DFT results

Crystal, Space group, System, observed, Theory, Remark, EA [eV]
red copper oxide (Cu2O), "Cmcm, no. 63", "(100) surface plane, t_film = 5.5 Å", "Cu2O (cuprite, Pn-3m): electron affinity 3.3 eV (approximate)", vdW-DF3-opt2, -, 4.76
Sn2STe, "Pmc21, no. 26", "(010) surface plane, t_film = 13.8 Å", -, HSE06, -, 4.07
baria (BaO), "P63/mmc, no. 194", "(10-10) surface plane, t_film = 3.9 Å", "BaO (Fm-3m): electron affinity 0.57 eV (powder, quoted from Tsou and Hensley)", r2SCAN+D3(BJ)-ATM, -, 0.80
alpha-Zr2N2S, -, "(11-20) surface plane, t_film = 7.2 Å", -, HSE03, -, 3.06
gallium orthotantalate (GaTaO4), "Pbcn, no. 60", "(010) surface plane, t_film = 11.6 Å", -, HSE06, -, 3.27
Al2BP3, "Imm2, no. 44", "(100) surface plane, t_film = 9.0 Å", -, r²SCAN, -, 4.57
hafnium(IV) oxide (HfO2), "P42/nmc, no. 137", "(100) surface plane, t_film = 8.9 Å", HfO2 (phase not stated): electron affinity 2.7 eV, PBE0@PBE, -, 1.04
PdSnS4, "P2/m, no. 10", "two-dimensional crystal, 1-layer-thick film", -, LDA, -, 5.61
In2SiS2Se, "P-1, no. 2", "two-dimensional crystal, 1-layer-thick film", -, SCAN, -, 2.91
HfSn2S3Se3, "R3, no. 146", "two-dimensional crystal, 3-layer slab", -, HSE06+D3, doubtful, 5.42
RbAuS2, "Cmcm, no. 63", "(100) surface plane, t_film = 14.2 Å", -, HSE06, -, 3.46
AgCuIn2Te4, "I-42m, no. 121", "(100) surface plane, t_film = 12.6 Å", -, PBEsol, -, 4.80